Calculated properties

We ran DFT-r2SCAN on AlO₃Sc [No. 148] (on the lattice of GaAlO3) and found that its calculated minimum vertical band gap is 5.405 eV.
We ran optB86b-vdW on Ca₄PbSe₄Te [No. 87] and found that its calculated minimum vertical band gap is 1.861 eV.
When IrKS₂ [No. 160] is calculated with evGW@r2SCAN, the calculated minimum vertical band gap is 2.426 eV.
We ran DFT-r2SCAN on LiO₄PZn [No. 82] (+0.5% uniaxial strain along [100]) and found that its calculated minimum vertical band gap is 5.818 eV.
We ran DSH on MgTe [F-43m] (-3.6% uniaxial strain along [001]) and found that its calculated minimum vertical band gap is 3.643 eV. When unstrained MgTe (F-43m) is measured, the band gap is 3.6 eV.
We ran GW (G0W0@PBEsol) on F₅V [No. 85] (at 6 GPa) and found that its calculated minimum vertical band gap is 7.083 eV.
We ran r2SCAN0 on GaHfLiPd [No. 216] (on the lattice of LiTiPdGa) and found that its calculated minimum vertical band gap is 2.830 eV.
We ran DFT-r2SCAN on N₂SeSr₄ [No. 63] (on the lattice of Ca4N2Se) and found that its calculated minimum vertical band gap is 1.002 eV.